Computed values

MgCdAs2O7 (space group C2) / PBE+D3 / electron effective mass 0.34 mₑ
AlInSc2N4 (space group No. 160), R3m order with 30% unlike pairs / PBEsol / electron effective mass 0.54 mₑ
AlInMgO4 (space group No. 74), -2% uniaxial strain along [001] / PBEsol / electron effective mass 0.30 mₑ
Na6CdCl8 (space group Fm-3m) / PBE+D3 / electron effective mass 0.54 mₑ
Al2InGaO6 (space group R3) / rSCAN / electron effective mass 0.31 mₑ
ordered HfS0.25Se1.75 (space group No. 8), +2.4% biaxial strain in the (100) plane, other dimensions held / rev-vdW-DF2 (remark: doubtful) / electron effective mass 0.55 mₑ
Si2CO6 (space group No. 5), -1.2% uniaxial strain along [010] / LDA / electron effective mass 0.54 mₑ
Mg4Zn3O7 (space group R-3m), R-3m order with 43% unlike pairs / vdW-DF2 / electron effective mass 0.30 mₑ
ordered LiCl0.75Br0.25 (space group No. 12), +2.4% biaxial strain in the (010) plane / r²SCAN / electron effective mass 0.46 mₑ
PbCs2GeO4 (space group No. 5) / PBEsol / electron effective mass 1.24 mₑ
fresnoite (TiBa2Si2O8), +4.5% biaxial strain in the (001) plane / PBE (remark: doubtful) / electron effective mass 3.14 mₑ
YAlO3 (space group Imma) / LDA (VWN) / electron effective mass 0.78 mₑ
Ba2Sb2O5 (space group No. 14) / MS2 / electron effective mass 0.56 mₑ
Zn5SSe2Te2 (space group Imm2), -1.6% uniaxial strain along [100] / LDA / electron effective mass 0.08 mₑ
ordered Sn0.75Ge0.25S2, sheet / PBEsol / electron effective mass 0.38 mₑ
Sc3BN4 (space group No. 6), at 9 GPa / PBEsol / electron effective mass 0.87 mₑ
Sn2SSe3 (space group P-3m1), +1% biaxial strain in the (0001) plane, other dimensions held / PBE+D3(BJ) / electron effective mass 0.29 mₑ
wurtzite CuCl (space group No. 186), -1.6% uniaxial strain along [1-100] / GFN1-xTB (tight binding) / electron effective mass 0.40 mₑ; vs measured: unstrained CuCl (F-43m): electron mass 0.43 m_e (experimental value from a literature table)
BaSrHfTiO6 (space group Pmmm) / AM05+U / electron effective mass 0.64 mₑ
ordered Mo0.5W0.5S2 (space group No. 12), +1% biaxial strain in the (100) plane / PBE+D3(BJ) (remark: doubtful) / electron effective mass 0.62 mₑ
Nb2ScLaO8 (space group No. 82), +3% uniaxial strain along [001], other dimensions held / PBE (remark: doubtful) / electron effective mass 2.02 mₑ
SnGe3Se4 (space group Pm), +3.38% shear strain between [010] and [001] / LDA / electron effective mass 0.17 mₑ
Ti2HfSiO8 (space group No. 47), at 5 GPa / r²SCAN / electron effective mass 1.05 mₑ
Zn2SnMgO4 (space group No. 111) / mBJ / electron effective mass 0.62 mₑ